{"formula": "Ba₄Ge₅O₂₀Si₃", "sg": "#1", "xc": "HSE06 hybrid DFT", "formation energy per atom [eV atom⁻¹]": -2.47}
{"formula": "Ba2BiInSe5", "sg": "Cmc21", "xc": "r2SCAN+rVV10", "formation energy per atom [eV atom⁻¹]": -1.45}
{"formula": "SbTaW", "sg": "#129", "xc": "r2SCAN meta-GGA", "formation energy per atom [eV atom⁻¹]": 0.02}
{"formula": "K₂NbO₆Sb", "sg": "#225", "xc": "r2SCAN meta-GGA", "formation energy per atom [eV atom⁻¹]": -2.27}
{"formula": "AgCuN₄P₂", "sg": "#82", "xc": "HSE06+D3", "formation energy per atom [eV atom⁻¹]": -0.23}
{"formula": "Li₄S₅Zn₃", "sg": "#160", "xc": "r2SCAN meta-GGA", "formation energy per atom [eV atom⁻¹]": -1.22}
{"formula": "Mn8Ir9Au5Al4", "sg": "Cmmm", "xc": "r2SCAN meta-GGA", "formation energy per atom [eV atom⁻¹]": -0.56}
{"formula": "Bi₂₃MoS₆Se₃₀", "sg": "#8", "xc": "r2SCAN+rVV10", "formation energy per atom [eV atom⁻¹]": -0.35}
{"formula": "Cs₃N₈Si₂W₂", "sg": "#122", "xc": "r2SCAN meta-GGA", "formation energy per atom [eV atom⁻¹]": -0.80}
{"formula": "AsCd₃Cl₃", "sg": "#62", "xc": "r2SCAN+rVV10", "formation energy per atom [eV atom⁻¹]": -0.96}
{"formula": "ErNiSn", "sg": "#186", "xc": "r2SCAN meta-GGA", "formation energy per atom [eV atom⁻¹]": -0.67}
{"formula": "Na₃O₁₂Sc₂V₃", "sg": "#230", "xc": "r2SCAN+U", "formation energy per atom [eV atom⁻¹]": -2.82}
{"formula": "Ba3SnO5", "sg": "P4/mmm", "xc": "r2SCAN meta-GGA", "formation energy per atom [eV atom⁻¹]": -2.63}
{"formula": "BiCu₁₆Hg₈ISi₇Te₃₁", "sg": "#8", "xc": "HSEsol", "formation energy per atom [eV atom⁻¹]": -0.21}
{"formula": "O₂Ti", "sg": "#14", "xc": "r2SCAN meta-GGA", "formation energy per atom [eV atom⁻¹]": -3.31, "experimental value": "O2Ti (rutile, P42/mnm): formation enthalpy = -942 kJ/mol (298 K)"}
{"formula": "Ta2W6CoAl", "sg": "P4/mmm", "xc": "r2SCAN meta-GGA", "formation energy per atom [eV atom⁻¹]": 0.04}
{"formula": "FeH₆MgMn", "sg": "#216", "xc": "r2SCANh", "formation energy per atom [eV atom⁻¹]": -0.21}
{"formula": "Al₄CaCo₂La", "sg": "#11", "xc": "r2SCAN meta-GGA", "formation energy per atom [eV atom⁻¹]": -0.37}
{"formula": "BeGa₄Ir₆Zn", "sg": "#99", "xc": "r2SCAN meta-GGA", "formation energy per atom [eV atom⁻¹]": -0.46}
{"formula": "Cr₈MnNi₃", "sg": "#12", "xc": "r2SCAN meta-GGA", "formation energy per atom [eV atom⁻¹]": 0.01}
{"formula": "Bi₆Cs₂Pb₅Ti₉", "sg": "#166", "xc": "r2SCAN+rVV10", "formation energy per atom [eV atom⁻¹]": -0.30}
{"formula": "AlO₃Sb", "sg": "#148", "xc": "rev-vdW-DF2", "formation energy per atom [eV atom⁻¹]": -2.31}
{"formula": "LaAgBi10Ta4O28", "sg": "P1", "xc": "r2SCAN meta-GGA", "formation energy per atom [eV atom⁻¹]": -1.97}
{"formula": "B₂C₂Sr", "sg": "#140", "xc": "HSE06 hybrid DFT", "formation energy per atom [eV atom⁻¹]": -0.30}
{"formula": "Li₅N₃Zn₂", "sg": "#160", "xc": "r2SCAN meta-GGA", "formation energy per atom [eV atom⁻¹]": -0.44}
{"formula": "Hf₁₅N₂₉Sc₁₃", "sg": "#1", "xc": "r2SCAN+rVV10", "formation energy per atom [eV atom⁻¹]": -2.17}
{"formula": "FeAsO4", "sg": "P3121", "xc": "r2SCAN+rVV10", "formation energy per atom [eV atom⁻¹]": -1.46, "experimental value": "FeAsO4 (P21/c): formation enthalpy = -899 kJ/mol (298.15 K, calorimetry)"}
{"formula": "Ac₃Cu₄Si₄", "sg": "#71", "xc": "r2SCAN meta-GGA", "formation energy per atom [eV atom⁻¹]": -0.56}
{"formula": "Au₃BaLaNd₂", "sg": "#63", "xc": "r2SCAN meta-GGA", "formation energy per atom [eV atom⁻¹]": -0.73}
{"formula": "Be3Ge2SiAs6", "sg": "I-42d", "xc": "r2SCAN+rVV10", "formation energy per atom [eV atom⁻¹]": -0.26}
{"formula": "Ga₁₀PdTi₄Zn", "sg": "#123", "xc": "r2SCAN meta-GGA", "formation energy per atom [eV atom⁻¹]": -0.44}
{"formula": "Ba3MgCdAs2Se2", "sg": "R3m", "xc": "r2SCAN+rVV10", "formation energy per atom [eV atom⁻¹]": -1.60}